{"formula": "AgBiSnSe3", "sg": "P3m1", "xc": "HSEsol", "atomic volume [Å³ per atom]": 24.9}
{"formula": "ZrCrGe", "sg": "Pnma", "xc": "r2SCAN", "modulus of rigidity (G) [GPa]": 77, "modulus of elasticity [GPa]": 190}
{"formula": "K2Ni2CoF9", "sg": "P4/nmm", "xc": "r2SCAN+U fit to orders", "spin-wave bandwidth (total-energy mapping method) [meV]": 119, "Curie-Weiss temperature from energy mapping [K]": -409, "spin-wave velocity (total-energy mapping) [km/s]": 19.1, "molecular-field Néel point (fit to ordered spin states) [K]": 441}
{"formula": "Th2B2C3", "sg": "Pnnm", "xc": "r2SCAN", "ΔEf [eV atom⁻¹]": -0.54}
{"formula": "Rb2Ba2V3F12", "sg": "R-3", "xc": "r2SCAN+rVV10", "ΔEf [eV atom⁻¹]": -3.40}
{"formula": "K2ZnI4", "sg": "P21", "xc": "r2SCAN", "ΔEf [eV atom⁻¹]": -1.28}
{"formula": "LiYZr2O6", "sg": "Pmc21", "xc": "r2SCAN", "mass density [g cm⁻³]": 5.04, "cohesive energy of the solid [eV atom⁻¹]": 6.96}
{"formula": "SrRu3Ir3As4", "sg": "P-6m2", "xc": "PBE", "modulus of rigidity (G) [GPa]": 80, "modulus of elasticity [GPa]": 212}
{"formula": "LiMn3O6", "sg": "P2/m", "xc": "r2SCAN+U", "mass density [g cm⁻³]": 4.24}
{"formula": "PdSb2", "sg": "C2/m", "case": "treated as non-magnetic", "xc": "r2SCAN", "mass density [g cm⁻³]": 7.45, "cohesive energy of the solid [eV atom⁻¹]": 3.17, "DOS at EF [per eV per atom]": 0.392, "experimental value": "PdSb2 (pyrite, Pa-3): density 8.625 g/cm³ (298 K)"}
{"formula": "NdMnNiGe2", "sg": "P4/nmm", "xc": "r2SCAN", "ΔEf [eV atom⁻¹]": -0.68}
{"formula": "Mn2Au", "sg": "P6/mmm", "xc": "PBE", "maximum local magnetic moment [μB]": 3.07, "Js [T]": 0.00, "magnitude of the spin polarization at the Fermi level [%]": 0.0, "lowest energy among non-FM spin configurations, referenced to FM [meV per magnetic atom]": -429, "experimental value": "Mn2Au (I4/mmm): ordered moment 4.56 μB (single crystal, for Mn, 295 K, single-crystal neutron diffraction)"}
{"formula": "Mg5In", "sg": "R3", "xc": "r2SCAN", "atomic volume [Å³ per atom]": 23.3}
{"formula": "HfZr2Se2S4", "sg": "P-3m1", "xc": "r2SCAN+rVV10", "mass density [g cm⁻³]": 5.06, "formation energy ΔEcp relative to the most competing phases [meV per atom]": 13, "cohesive energy of the solid [eV atom⁻¹]": 5.75}
{"formula": "ThMn2Ga2", "sg": "I4/mmm", "xc": "r2SCAN", "maximum local magnetic moment [μB]": 3.71, "Js [T]": 0.00, "magnitude of the spin polarization at the Fermi level [%]": 0.0, "lowest energy among non-FM spin configurations, referenced to FM [meV per magnetic atom]": -161}
{"formula": "Na2S2O7", "sg": "C2", "xc": "r2SCAN", "total magnetic moment per atom [μB per atom]": 0.00}